Computed values

Q: What does PBE give for a neutral Si monovacancy (V_Si) in Ni2Si (Fm-3m, No. 225) (24-atom supercell)?
A: The average displacement of first-nearest-neighbor atoms away from the defect site is -0.062 Å and the maximum atomic displacement in the host lattice is 0.062 Å.

Q: What does PBE0 give for a neutral S monovacancy (V_S) in LaRbS2 (R-3m, No. 166) (28-atom supercell)?
A: The theoretical widest gap in the density of states around EF is 3.368 eV, the total spin moment ms of the cell is 0.000 μB and the largest atomic spin magnetic moment is 0.001 μB.
In the lab, LaRbS2 (R-3m) shows an optical gap of 3.84 eV (at room temperature, from photoluminescence excitation spectra, on an Eu-doped single crystal).

Q: What does r2SCAN give for C-site N (N_C) (site 5 of 8) in 24R-SiC (doped with 12.5% nitrogen)?
A: The theoretical HOMO-LUMO gap is 0.000 eV.

Task: estimate the r2SCAN result for a chalcopyrite CdGeAs2(110) slab (8.4 Å thick film).
Answer: electron affinity χ 4.41 eV

Q: What does PBEsol give for the (010) surface of ScGaAlN3 (Imm2) (6.5 Å film)?
A: The electron affinity χ is 2.66 eV.

Task: estimate the PBE result for an Al2O3(11-20) slab (R3m, No. 160) (6.0 Å thick film) (remark: doubtful: it includes the strain energy of another functional's geometry).
Answer: γ_surf 1.08 J m⁻²
As measured, Al2O3 (phase not stated) has a mean surface energy of 0.905 J/m² (face).

Task: estimate the rev-vdW-DF2 result for Ge4CSi3 (P3m1, No. 156).
Answer: density of electronic states g(E) within roughly 0.4 eV on either side of the Fermi level 0.104 states/eV per atom and ΔE_mix vs. P3m1 Ge5Si3 and P3m1 C5Si3 289.4 meV/atom

Q: What does MACE-MPA-0 (machine-learned potential) give for defect stannite Ga2ZnS4?
A: The V/N is 21.7 Å³ per atom.

Q: What does optB88-vdW give for a sheet of PtSeTe (P3m1) (2 layers)?
A: The density of electronic states g(E) within roughly 0.2 eV on either side of the Fermi level is 0.219 states/eV per atom.

Task: estimate the MACE-MPA-0 (machine-learned potential) result for a zinc-blende HgSe(110) slab (F-43m, No. 216) (19.9 Å thick film).
Answer: γ_surf 0.13 J m⁻²

Task: estimate the PBE result for As substituting for S in ZnS (P3m1) (1 in 18).
Answer: ΔE_sub 2.54 eV

Q: What does r2SCAN give for a (100) film of AgCu2Sn (about 9 Å thick (on the ordered crystal's own axes), with In for the outermost Sn)?
A: The density of electronic states g(E) within roughly 0.2 eV on either side of the Fermi level is 0.379 states/eV per atom.

Task: estimate the PBEsol result for a NbZrN2(11-20) slab (P-6m2, No. 187) (4.6 Å thick film).
Answer: γ_surf 2.67 J m⁻²

Task: estimate the SCAN result for a neutral Nb monovacancy (V_Nb) in L21 AlRu2Nb (32-atom supercell).
Answer: density of electronic states g(E) within roughly 0.4 eV on either side of the Fermi level 0.417 states/eV per atom

Task: estimate the rev-vdW-DF2 result for a sheet of Ge2SSe (Pmc21) (2 layers) (remark: doubtful).
Answer: electron affinity χ 3.79 eV

Q: What does PBEsol give for Ba-site K (K_Ba) in ZnBa2TeO6 (I4/mmm, No. 139) (sublattice concentration 1/6)?
A: The ΔE_sub is 4.49 eV.

Q: What does LDA (VWN) give for a 2D form of CdI2-type FeBr2 (P-3m1, No. 164) (N = 2 layers)?
A: The theoretical E_gap is 0.00 eV.

Q: What does r2SCAN give for a Cd2SSe(110) slab (P4/mmm, No. 123) (5.5 Å thick film)?
A: The γ_surf is 0.30 J m⁻².

Q: What does LDA give for a 2D form of AlCl3 (C2/m, No. 12) (1L)?
A: The electron affinity χ is 2.69 eV.

Task: estimate the r2SCAN result for W-site Ta (Ta_W) in MoWSe2Te2 (P3m1, No. 156) (sublattice concentration 1/4) (remark: doubtful: it includes the strain energy of another functional's geometry).
Answer: ΔE_sub -0.87 eV

Q: What does MACE-MPA-0 (machine-learned potential) give for neutral Si on the Ni site (Si_Ni) in NiPdSi2 (Pmn2_1, No. 31) (32-atom cell, μi = μi(pure element))?
A: The defect formation energy is 2.16 eV.

Q: What does PBEsol give for spinel SnZn2O4 (Fd-3m, No. 227)?
A: The longitudinal wave velocity of the polycrystalline aggregate is 5.999 km/s, the speed of sound (shear waves, polycrystal) is 2.740 km/s and the Debye temperature derived from elastic moduli is 406.7 K.

Q: What does PBE give for Si-II?
A: The density of electronic states g(E) within roughly 0.4 eV on either side of the Fermi level is 0.393 states/eV per atom.

Q: What does PET-OMat-S (machine-learned potential) give for Co-site Ru (Ru_Co) (site 5 of 6) in Co6FeMn (Pmm2, No. 25) (sublattice concentration 1/24)?
A: The ΔE_sub is 0.23 eV.

Q: What does PBE give for a Pb3Se2Te(010) slab (P2_1/m, No. 11) (4.4 Å thick film) (remark: doubtful: it includes the strain energy of another functional's geometry)?
A: The γ_surf is 0.24 J m⁻².

Task: estimate the PBE result for Mg2CdZnO4 (Cm).
Answer: Debye temperature derived from elastic moduli 396.5 K

Q: What does MACE-MPA-0+D3(BJ) (machine-learned potential) give for Nb4LiNa3O12 (C2, No. 5)?
A: The V/N is 13.7 Å³ per atom.

Task: estimate the PET-OMat-S (machine-learned potential) result for the (11-20) surface of Pb2SeTe (R-3m) (4.4 Å film).
Answer: γ_surf 0.17 J m⁻²

Q: What does rVV10 give for TiVP2Te6 (C2)?
A: The density of electronic states g(E) within roughly 0.2 eV on either side of the Fermi level is 0.482 states/eV per atom, the DOS spin polarization near EF is 16.21 % and the largest atomic spin magnetic moment is 1.884 μB.

Q: What does PBE+D4 give for a ZnMg2O3(010) slab (Immm, No. 71) (4.3 Å thick film) (remark: doubtful: it includes the strain energy of another functional's geometry)?
A: The γ_surf is 1.06 J m⁻².

Task: estimate the r2SCAN result for Mo2Ta3C5 (Immm, No. 71).
Answer: density of electronic states g(E) within roughly 0.4 eV on either side of the Fermi level 0.434 states/eV per atom

Q: What does r²SCAN+rVV10 give for CrO3 (Ama2, No. 40)?
A: The a is 5.684 Å, the cell length b is 8.255 Å and the unit-cell parameter c is 4.682 Å.
In the lab, it shows a = 5.743, b = 8.557, c = 4.789 Å (diffraction, on the paper's own axes).